Calculated properties

At the optB86b-vdW level, a 2D sheet of CoPdBr₄ (in the unit cell of CoNiBr₄) shows an E_vac − EF of 5.46 eV.

At the DFT (PBE) level, NiAs-type BaO (P63/mmc) (+0.5% biaxial strain in the (0001) plane) shows a strain-induced change in total energy of 0.372 meV per atom and a direction-averaged in-plane stress σip (positive for tension) of 0.765 GPa.

At the DFT (PBEsol) level, ordered MgTi₀.₅Zr₀.₅O₃ (R3, No. 146) shows a mean atomic volume of 10.8 A^3/atom.

According to PET-OMat-S (machine-learned potential), 15R-ZnS (R3m) has a ΔHf of -0.82 eV atom⁻¹. In experiments on ZnS (F-43m), the formation enthalpy is -206.1 kJ/mol.

According to DFT (PBE), Zr₃Mo₃Bi₂ (R32, No. 155) (biaxial ε∥ = -1%, (0001) plane) has a strain perpendicular to the (0001) plane of 1.234 %.

According to DFT (PBEsol), W2AlN3 (Immm) (at 4 GPa) has a mean atomic volume of 9.3 A^3/atom.

At the DFT (PBEsol) level, MgO (Fm3̄m, No. 225) (biaxial ε∥ = -1.5%, (111) plane) (remark: without LO-TO splitting) shows a highest-frequency Γ mode without LO–TO splitting of 418 cm⁻¹. Experiment gives unstrained MgO (rocksalt, Fm-3m) a highest zone-centre phonon of 396.5 cm⁻¹ (single crystal, 295 K, infrared reflectance).

According to PBE+D3(BJ), HfZrS2Se2 (P3m1) (+1.2% biaxial strain in the (0001) plane) has a mean atomic volume of 23.4 A^3/atom.

According to DFT (LDA), FePdNi (Imm2, No. 44) (-2% uniaxial strain parallel to [010]) has a net magnetization of 1.23 μ_B/atom.

At the PET-OMat-S (machine-learned potential) level, Ta₂MoCo₉ (R3̄m, No. 166) (+0.8% uniaxial strain parallel to [0001]) shows a strain-induced change in total energy of 0.878 meV per atom and a uniaxial stress (+ tensile, − compressive) of 2.917 GPa.

According to WC, TiMoCo₂ (Fm3̄m, No. 225) has a near-Fermi-level density of states (DOS, window half-width ≈ 0.2 eV) of 0.806 states/eV per atom, an average Fermi velocity of 2.953 10⁵ m/s, a near-EF spin polarization of 37.17 % and a largest on-site spin moment of 1.414 μ_B.

At the DFT (PBEsol) level, Ba₃Ru₂O₇ (I4/mmm, No. 139) (-1% uniaxial strain parallel to [001]) shows a calculated band gap Eg of 0.00 eV.